Computed values

PW91 predicts that a lithium substitutional on nickel in NiCoFe$_2$ [P4/mmm, No. 123] (25% Li substitution) has a density of states within about 0.4 eV of the Fermi level of 0.942 states/eV per atom, a spin polarisation near the Fermi level of -68.26 %, a net spin moment of the cell of 30.51 μB and a largest spin moment on one atom of 2.648 μB.
Experimentally, SiC (3C, F-43m) has a formation enthalpy of -62.7 kJ/mol (298 K). DFT-r2SCAN gives 2H-SiC [P6$_3$mc, No. 186] an energy of formation of -0.36 eV per atom.
Experiment gives CdTe (F-43m) a volume of 34.01 Å³/atom (diffraction). DFT-r2SCAN gives zinc-blende CdTe [F-43m] a volume of 35.3 Å³ per atom.
DFT-PBE gives the PtBaSi$_3$(100) surface [I4mm, No. 107] (d$_{slab}$ = 6.6 Å) a work function of 3.62 eV.
PBE0 gives the AlInSc$_2$N$_4$(11-20) surface [R-3m, No. 166] (d$_{slab}$ = 7.9 Å) a calculated smallest direct gap of 2.317 eV.
DFT (LDA) gives AlGa$_4$InAs$_6$ [P3m1, No. 156] a calculated gap between filled and empty levels of 0.025 eV.
DFT (LDA) gives CaZnF4 [I41/a] a calculated widest gap near the Fermi level of 4.873 eV and a calculated gap between filled and empty levels of 4.873 eV.
HSE06@PBE predicts that a nanosheet of Sn$_2$HfSe$_6$ [C2/m, No. 12] (2L) has a calculated smallest direct gap of 1.482 eV.
DFT-PBEsol gives the Al$_2$InSc$_2$N$_5$(100) surface [C2/m, No. 12] (d$_{slab}$ = 13.2 Å) a surface energy of 2.88 J/m².
PET-OMat-S (machine-learned potential) predicts that AgCu2Al3 [C2] has a bulk modulus of 100 GPa.
SevenNet-0 (machine-learned potential) predicts that neutral antisite titanium on the strontium sublattice in cubic TiSrO$_3$ [Pm-3m, No. 221] (40-atom supercell, elemental reference states) has a defect formation energy of 4.55 eV.
In the lab, In2O3 (Ia-3) shows an optical gap of 3.75 eV (undoped). PBE+rVV10L predicts that the rh-In$_2$O$_3$(0001) surface (d$_{slab}$ = 9.8 Å) has a calculated smallest direct gap of 1.297 eV.